{"compound": "Ti3Nb3Al2C4", "space_group": "P3m1", "system": "-1% uniaxial strain along [11-20]", "method": "GGA-PBEsol", "V/N [Å3/atom]": 13}
{"compound": "PtCd2", "space_group": "Fm-3m", "method": "GGA-PBEsol", "V/N [Å3/atom]": 21}
{"compound": "Ge2 S1 Sb2 Se1 Te3", "space_group": "Cm", "method": "PET-MAD-S 1.6 (machine-learned potential)", "V/N [Å3/atom]": 30}
{"compound": "MnNi", "space_group": "Amm2", "method": "PET-OMat-S (machine-learned potential)", "V/N [Å3/atom]": 11, "experimental value": "MnNi (P4/mmm): volume 11.89 Å³/atom (diffraction)"}
{"compound": "tantalum dioxide bromide", "space_group": "P4_2/mmc", "system": "at 4.5 GPa", "method": "GGA-PBE", "V/N [Å3/atom]": 20}
{"compound": "In3GaSe3S", "space_group": "P3m1", "method": "PBE+D3(BJ)", "V/N [Å3/atom]": 27}
{"compound": "Hf1 Pt1 Te6 V1", "space_group": "P3m1", "system": "+0.75% biaxial strain in the (0001) plane", "method": "PBE+D3(BJ)", "V/N [Å3/atom]": 26}
{"compound": "O13 Pb4 Sb2 Zr2", "space_group": "Imm2", "method": "PET-OMat-S (machine-learned potential)", "V/N [Å3/atom]": 15}